With DFT-HSE06, we obtain for CoNi5 (Cmmm) a magnetic moment per atom of 1.02 μB per atom. Calculations on SrZnCdF6 (P312, trigonal) (+2% (0001) biaxial strain) with DFT (LDA) yield a theoretical band gap of 3.92 eV. With HSE06+BSE, we obtain for K2HfF4BrCl (Cm, monoclinic) (under an applied pressure of 3 GPa) an exciton binding energy (lowest direct state) of 2.000 eV, a lowest bright exciton energy of 4.946 eV and a refractive index at λ = 589 nm from the Bethe–Salpeter equation of 1.758. As measured, CuAlS2 (I-42d) has a volume of 18.38 Å³/atom (diffraction). With PET-OMat-S (machine-learned potential), we obtain for CuAlS2 (P63/mmc) a volume of 18.9 Å^3/atom. Calculations on Zr2MnFeRu4 (I4/mmm, tetragonal) with DFT-r2SCAN yield a ρ of 9.442 g/cm³, an avg. NN distance rNN of 2.711 Å, a lattice parameter a of 6.193 Å, a c lattice constant of 6.397 Å and an average distance from the Zr site to its 8 nearest neighbors of 2.711 Å. Calculations on Y6InBiCO (F-43m, cubic) with AM05 yield a DOS within ~0.4 eV of EF of 0.644 states/eV per atom. Calculations on rutile SnO2 with rigid-ion Morse (force field) yield a lowest q = 0 optical phonon frequency ν_opt (minus sign if imaginary) of 171.3 cm-1. With rMS-RPBEl, we obtain for TiNbZn (Imm2, orthorhombic) (remark: doubtful: it includes the strain energy of another functional's geometry) an E_f of -0.07 eV atom⁻¹. With DFT-r2SCAN, we obtain for VIr5 (Cmmm, orthorhombic) a lowest q = 0 optical phonon frequency ν_opt (minus sign if imaginary) of 110.3 cm-1. As measured, RbO3Cl (R3m) has a volume of 17.51 Å³/atom (diffraction). With DFT-PBEsol, we obtain for RbO3Cl (P2_1/m, monoclinic) a volume of 19.3 Å^3/atom. With PET-OMAD-S (machine-learned potential), we obtain for AlB5N6 (R3) (remark: without LO-TO splitting) a highest optical phonon frequency at Γ of 1052 cm-1. Calculations on BaCaAs2 (P-6m2, hexagonal) with DFT-HSE06 yield a theoretical band gap of 0.52 eV. Calculations on MoSe3 (Imma, orthorhombic) with PBEsol+U yield a DOS within ~0.2 eV of EF of 0.582 states/eV per atom. With DFT-HSE06, we obtain for SrRh2B2N (I4/mmm) an elastic tensor component C33 of 356.4 GPa, an elastic tensor component C44 of 77.40 GPa, a Voigt-Reuss-Hill Poisson ratio ν_VRH of 0.331, a longitudinal wave velocity of the polycrystalline aggregate of 6.229 km s⁻¹, a polycrystalline shear wave velocity of 3.129 km s⁻¹ and a ΘD (elastic) of 451.3 K. With DFT-HSE06, we obtain for CrHfAs2 (P-3m1, trigonal) (-2% (0001) biaxial strain) a theoretical band gap of 0.00 eV. Calculations on K2PtCl6-type K2RuBr6 with DFT-PBEsol yield a B0 of 16 GPa. Calculations on MgScNO (P4/mmm, tetragonal) (under an applied pressure of 12 GPa) with DFT-PBEsol yield a volume of 9.9 Å^3/atom. Calculations on SrCu2Te2 (Fmmm) with optPBE-vdW yield a volume of 25.1 Å^3/atom. With SG4, we obtain for Ba2SrMg (Cmmm, orthorhombic) a DOS within ~0.4 eV of EF of 1.285 states/eV per atom. With DFT-r2SCAN, we obtain for GeSiC2 (P-4m2) (+2.4% biaxial strain in the (001) plane) a lattice parameter a of 3.232 Å, a c lattice constant of 4.385 Å, a ρ of 4.522 g/cm³, an avg. NN distance rNN of 1.935 Å, a shortest Si–neighbor distance in the first coordination shell of 1.917 Å and a d_max from Si to its first coordination shell of 1.917 Å. Calculations on orthorhombic BeSiN2 (under an applied pressure of 2.5 GPa) with DFT-r2SCAN (remark: without LO-TO splitting) yield a highest optical phonon frequency at Γ of 962 cm-1. With PET-OMat-S (machine-learned potential), we obtain for NdInOSe2 (P4/nmm) a volume of 22.8 Å^3/atom. Calculations on BaPbHf2O6 (Imm2) with r2SCAN+rVV10 yield a hole effective mass (harmonic mean over directions) of 1.156 m₀. Calculations on Zn5S4Se (R3m) with DFT-HSE06 yield a theoretical band gap of 2.66 eV.